DFT results

Q: What does r²SCANh give for triclinic Cu4SiAs2P6 (space group P-1)?
A: The calculated E_gap is 1.67 eV.

Task: estimate the r2SCAN result for SrZn2N2 (space group I41/amd).
Answer: calculated E_gap 1.90 eV
When SrZn2N2 (P-3m1) is measured, the band gap is 1.6 eV (powder).